At the r²SCAN+D3(BJ) level, VCu2TeS3 (Cm, No. 8) (remark: without LO-TO splitting) shows a top zone-centre optical mode of 474 1/cm.
According to DFT (r2SCAN), In2GaAl2N5 (R3m) has a CBM effective mass of 0.16 m₀.
According to optB88-vdW, NaLuPo2 (R-3m) (+2.4% uniaxial strain along [11-20]) has a strain energy of 2.845 meV atom⁻¹ and a uniaxial stress (tension positive) of 1.180 GPa.
At the rev-vdW-DF2 level, AlCu2Ta (Cmmm, No. 65) shows a computed bandgap energy of 0.00 eV.
According to SCAN, Al2GaZnMg (I4mm, No. 107) (remark: doubtful: it includes the strain energy of another functional's geometry) has a formation energy of -0.08 eV/atom.
At the DFT (r2SCAN) level, Cd5Ba (P6/mmm, No. 191) shows a phonon contribution to the basal-plane electrical resistivity at 300 K of 30.87 uOhm cm, a phonon-limited resistivity along the c axis at 300 K of 18.55 uOhm cm, an electron-phonon mass enhancement parameter λ of 0.572 and an electronic mean free path ℓ at 300 K of 6.885 nm.
According to HSE12s, CoNiB2 (Amm2) has a polycrystalline transverse sound velocity of 4.486 km/s and a Debye temperature derived from elastic moduli of 759.5 K.
At the DFT (r2SCAN) level, Zr2MgSi (P4/mmm, No. 123) shows an in-plane ρλ product of 9.716 10⁻¹⁶ Ω m² and a ρ0λ along c of 10.87 10⁻¹⁶ Ω m².
According to rev-vdW-DF2, PtPdS4Cl4 (P-1, No. 2) has a bulk modulus of 37 GPa.
At the hybrid DFT (HSE06) level, CuAuScMg (F-43m, No. 216) (same cell size and shape as MgScIrCu) shows a density of states N(E) averaged over approximately EF ± 0.2 eV of 0.435 states/eV per atom and a Fermi velocity averaged over the Fermi surface of 7.320 10⁵ m/s.
At the B3PW91 level, PbSrBa2Se4 (P2/m, No. 10) (ε_biax = +0.75% in the (001) plane) shows a computed minimum direct energy gap of 3.352 eV.
According to DFT-PBEsol, SrCF (C2/m, No. 12) has a volume per atom of 17.3 Å^3/atom.
At the DFT-PBEsol level, Ti2HfSb (P4/mmm) shows a ρ(300 K) of 61.7 uOhm cm.
At the r²SCAN+rVV10 level, MnNiPtAl (F-43m) shows a density of states N(E) averaged over approximately EF ± 0.2 eV of 0.595 states/eV per atom, a Fermi velocity averaged over the Fermi surface of 5.119 10⁵ m/s, an electron spin polarization in an energy window around EF of -45.61 % and a highest spin magnetic moment among all atomic sites of 3.926 Bohr magnetons.
At the DFT (r2SCAN) level, Ba3V2O8 (barium orthovanadate) (R-3m, No. 166) (ε_biax = -1.5% in the (0001) plane) shows a strain energy of 2.970 meV atom⁻¹ and an average in-plane normal stress (+ tensile, − compressive) of -2.042 GPa.
At the PET-OMat-S (machine-learned potential) level, PbCsSb (R3m, No. 160) shows a Voigt–Reuss–Hill shear modulus of 7.59 GPa, an isotropic Young's modulus in the Voigt–Reuss–Hill (VRH) scheme of 19.85 GPa, a C11 of 30.90 GPa, a C12 of 17.58 GPa, a C13 of 9.69 GPa and a C33 of 23.60 GPa.
According to DFT (r2SCAN), ZrAg2KCsS4 (P2, No. 3) has a volume per atom of 28.4 Å^3/atom.
At the AM05 level, C (carbon) (Fd-3m, No. 227) (uniaxial strain ∥ [110]: -1%) shows a strain energy of 2.180 meV atom⁻¹ and a uniaxial stress (tension positive) of -12.06 GPa.
According to hybrid DFT (HSE06), Ga3Al2N5 (R3m) has a computed bandgap energy of 3.77 eV. Experimentally, Al0.4Ga0.6N (alloy, wurtzite, P63mc) has a band gap of 4.22 eV (film, 295 K, optical transmission).
According to DFT (r2SCAN), ordered PtSi0.75Ge0.25 (Pm, No. 6) has a density of states N(E) averaged over approximately EF ± 0.4 eV of 0.236 states/eV per atom, an ω_max(Γ) of the simulation cell of 402.1 1/cm and a mixing energy relative to PtSi and PtGe in the Pnma structure of 4.154 meV atom⁻¹.
At the optB88-vdW level, GaY2Lu2N5 (R-3m, No. 166) (remark: doubtful: the cell isn't fully relaxed) shows a volume per atom of 13.2 Å^3/atom.
According to DFT-PBEsol, GaZnNiSr (R3m, No. 160) (same cell size and shape as SrAgZnGa) has a computed bandgap energy of 0.00 eV.
According to HSE06+D3(BJ), HfSnS4 (P-3m1) has a computed minimum direct energy gap of 2.568 eV.
At the rVV10 level, Sn2Se3 (tin sesquiselenide) (R-3m, No. 166) shows a computed bandgap energy of 0.00 eV.
According to PET-OMat-S (machine-learned potential), Hf4N (Pm-3m, No. 221) has a volume per atom of 18.3 Å^3/atom.
At the DFT-PBEsol level, Y2AgF8 (C2/m) (on the lattice of La2AgF8) shows a density of states N(E) averaged over approximately EF ± 0.4 eV of 0.221 states/eV per atom.
At the DFT (r2SCAN) level, TiPtCoAl (F-43m) (remark: not the ground state) shows a net magnetization of 0.50 μB/atom.
According to r²SCAN+D3(BJ), Zn2Sr (Cmmm, No. 65) (remark: doubtful: the cell's symmetry or starting geometry may have kept it from a lower structure) has a density of states N(E) averaged over approximately EF ± 0.4 eV of 0.663 states/eV per atom.
At the hybrid DFT (HSE06) level, BiRbFr2H5F (I4mm, No. 107) shows a computed bandgap energy of 2.98 eV.
At the DFT-PBEsol level, Al2Ni5Co (I4/mmm, No. 139) shows a net magnetization of 0.32 μB/atom.
At the r²SCAN+rVV10 level, SnSe (stannous selenide) (Fmm2, No. 42) (at 2 gigapascals) shows a lowest q = 0 optical phonon frequency ν_opt (minus sign if imaginary) of 36.02 1/cm.
According to DFT (r2SCAN), ordered YIn0.5Ga0.5N2 (Amm2, No. 38) has a CBM effective mass of 0.23 m₀.